According to PW91, CdSnO2 (P21/m) has a computed E_gap of 0.57 eV.

According to LDA, TaNbC2 (R-3m) (+0.75% biaxial strain in the (0001) plane) has a mean atomic volume of 10.8 A^3/atom.

According to SevenNet-l3i5 (machine-learned potential), Hf3ZrTiN5 (Imm2) (-0.75% biaxial strain in the (001) plane) has a strain energy per atom of 1.842 meV/atom and an average in-plane stress (σxx + σyy)/2 (tensile > 0) of -3.450 GPa.

According to PET-OMat-S (machine-learned potential), m-zirconium(IV) oxide (remark: without LO-TO splitting) has a highest optical phonon frequency at Γ of 719 cm-1. When ZrO2 (P21/c) is measured, the highest zone-centre phonon is 753 cm⁻¹ (monoclinic, powder, Raman spectroscopy).

At the PBE level, NiPt (R-3m) (+1.5% shear strain between [0001] and [11-20]) shows a mean NN distance of 2.625 Å, a minimum first-shell distance around Ni of 2.625 Å and a maximum distance from Ni to its first-shell neighbors of 2.714 Å.

At the SevenNet-0 (machine-learned potential) level, MnVBi2 (P-3m1) (remark: without LO-TO splitting) shows a highest optical phonon frequency at Γ of 206 cm-1.

According to PBE+SOC, TaSiC2 (P-4m2) has a near-Fermi-level density of states (DOS, window half-width ≈ 0.2 eV) of 0.545 states/eV per atom and an average band velocity magnitude at EF of 3.729 10⁵ m/s.

According to SCAN, YAgGe (P-62m) (-3% [11-20] uniaxial strain, lateral dimensions fixed) (remark: doubtful: the k-mesh, or the interpolation on it, may be too coarse) has a near-Fermi-level density of states (DOS, window half-width ≈ 0.2 eV) of 0.122 states/eV per atom.